DFT results

crystal & symmetry & functional & remark & magnetic moment per atom [μB per atom] & experiment \\
\hline
Tl6SnI10 & P-31c, no. 163 & DFT (r2SCAN) & - & 0.00 & - \\
Mg3PbBi & P3m1 & DFT (r2SCAN) & - & 0.00 & - \\
Sr2Os3Si3 & P4/nmm & DFT (r2SCAN) & - & 0.00 & - \\
MgNi4P2 & P42/mnm, no. 136 & r2SCAN+rVV10 & - & 0.00 & - \\
Rb2CdCl4 & I4/mmm & r2SCAN+rVV10 & - & 0.00 & - \\
IrBe2 & Pnma & DFT-PBE & - & 0.00 & - \\
Zr3Ag & Pm-3n, no. 223 & DFT (r2SCAN) & - & 0.00 & - \\
Li2SrSb2 & I4/mmm, no. 139 & DFT-PBE & - & 0.00 & - \\
Cu(NO3)2 & P-1, no. 2 & DFT-PBEsol & - & 0.00 & - \\
LiAlS2 & P41212, no. 92 & r2SCAN+rVV10 & - & 0.00 & - \\
KAg3Cd(CN)6 & C2, no. 5 & DFT (r2SCAN) & - & 0.00 & - \\
Hf2Al3C4 & P63/mmc & DFT-PBE & - & 0.00 & - \\
Ca5I2O12 & P1, no. 1 & DFT-PBE & - & 0.00 & - \\
ilmenite NiTiO3 & R-3, no. 148 & DFT-PBE & - & 0.00 & saturation moment per atom = 0.446 μB (in a saturating field, 1.5 K, pulsed-field magnetisation) \\
LiYP2Se6 & P-31c, no. 163 & r2SCAN+D4 & - & 0.00 & - \\
BaPdP2 & Cmcm, no. 63 & DFT-PBE & - & 0.00 & - \\
Mg2MnPBr3 & Pmm2, no. 25 & DFT (r2SCAN) & - & 0.00 & - \\
Li2BeO2 & P21/c, no. 14 & DFT (r2SCAN) & - & 0.00 & - \\
face-centered cubic Ir & - & DFT-PBE & - & 0.00 & - \\
SrSO4 & I-42m & hybrid DFT (HSE06) & - & 0.00 & - \\
KTlSe2 & I-42d, no. 122 & DFT (r2SCAN) & - & 0.00 & - \\
CsI4 & I4/mmm & r2SCAN+rVV10 & - & 0.00 & - \\
LiCoFe4O8 & F-43m, no. 216 & r2SCAN+U & - & 1.14 & - \\
RbYS2 & P4/nmm & r2SCAN+rVV10 & - & 0.00 & - \\
CsF3 & R-3m, no. 166 & r2SCAN+rVV10 & - & 0.00 & - \\
Na2MgC4 & P-4m2 & DFT (r2SCAN) & - & 0.00 & - \\
CsRb2TaTe5 & P21, no. 4 & r2SCAN+rVV10 & - & 0.00 & - \\
ZnGaHfN3 & R3m, no. 160 & DFT (r2SCAN) & - & 0.00 & - \\
SmIn6Ga & P4/mmm, no. 123 & DFT (r2SCAN) & 4f moments left out & 0.00 & - \\
CeBi2O4Se & P4/mmm & r2SCAN+rVV10 & - & 0.00 & - \\
Heusler ScPd2In & Fm-3m, no. 225 & DFT (r2SCAN) & - & 0.00 & - \\
Ni2Ir3Be & P4/mmm, no. 123 & DFT (r2SCAN) & - & 0.00 & - \\